Q: What does HSE give for GaB3NP3 in No. 6?
A: The DOS near E_F (about ±0.2 eV) is 0.019 states/eV per atom.

Task: estimate the r²SCAN result for InGa5AsSb5 in P3m1 (+1.2% uniaxial strain along [0001]).
Answer: lattice parameter along the a axis 4.327 Å, unit-cell parameter c 21.47 Å, D_calc 5.473 g/cm3, ⟨d_NN⟩ 2.627 Å, shortest Sb nearest-neighbour distance 2.657 Å and maximum first-shell bond length around antimony 2.860 Å

Task: estimate the BEEF-vdW result for Mn2Co3Ge in P63/mmc (remark: doubtful: it includes the strain energy of another functional's geometry).
Answer: E_f -0.01 eV per atom

Task: estimate the MACE-MPA-0 (machine-learned potential) result for PtPd2ZrSi4 in No. 6.
Answer: lowest q = 0 optical phonon frequency ν_opt (minus sign if imaginary) 59.28 cm⁻¹

Q: What does r²SCAN give for δ-AuSn in P63/mmc (+2% biaxial strain in the (0001) plane, other dimensions held)?
A: The ⟨d_NN⟩ is 2.858 Å, the shortest Au nearest-neighbour distance is 2.793 Å and the maximum first-shell bond length around gold is 2.923 Å.

Task: estimate the LDA result for Ni6CoMn in No. 25 (+1.5% uniaxial strain parallel to [001]).
Answer: net spin moment 1.09 μB per atom

Task: estimate the HSE result for Rb2TiWN4 in I-4 (+2% biaxial strain in the (001) plane, other dimensions held).
Answer: computed VBM–CBM gap 2.60 eV

Q: What does LDA give for Y4AsP2Se in P2/m?
A: The DOS near E_F (about ±0.2 eV) is 0.199 states/eV per atom.

Q: What does SOGGA give for In2Au3Ag3 in No. 5 (under biaxial strain of +3% in the (001) plane)?
A: The DOS near E_F (about ±0.4 eV) is 0.312 states/eV per atom.

Q: What does r²SCAN give for inverse Heusler CoMn2Ge?
A: The net spin moment is 1.84 μB per atom.
In the lab, it shows a saturation moment per atom of 0.7475 μB (polycrystal, 5 K, SQUID).

Q: What does SCAN give for ordered CsAl0.5Ga0.5C2O6 in No. 2?
A: The computed minimum vertical band gap is 4.764 eV.

Q: What does HSE give for GePtO4 in No. 109?
A: The D_calc is 9.145 g/cm3, the ⟨d_NN⟩ is 1.890 Å, the lattice parameter along the a axis is 6.328 Å, the unit-cell parameter c is 6.018 Å and the average nearest-neighbor distance at the 6-coordinate Ge site is 1.897 Å.

Q: What does GGA-PBEsol give for Co2Ti5Ta in No. 115?
A: The DOS near E_F (about ±0.2 eV) is 1.361 states/eV per atom.

Q: What does GGA-PBEsol give for TiKCl3 in No. 194?
A: The E_f is -1.72 eV per atom.

Q: What does r²SCAN give for ordered W0.75Mo0.25O3 in No. 25 (under biaxial strain of +0.5% in the (010) plane)?
A: The atomic volume is 14.1 Å³ per atom.

Task: estimate the DD-PBE0 result for monoclinic benzene (C6H6) in P21/c (+1.5% biaxial strain in the (001) plane).
Answer: computed VBM–CBM gap 7.06 eV